DFT results

DFT-r2SCAN run on WGeSi (Cmmm), (010) surface, 12.1 Å film finished: theoretical bandgap energy = 0.0 eV
DFT-PBEsol run on 1T-HfS2 (P-3m1) finished: theoretical bandgap energy = 0.7 eV; vs experimental value: band gap 2.0 eV (1T layered)
DFT-r2SCAN run on ordered NbS1.5Te0.5 (Pmn2_1) finished: theoretical bandgap energy = 0.0 eV
DFT-PBE run on ordered Sn0.5Ge0.5Se (Pmc2_1) finished: theoretical bandgap energy = 0.7 eV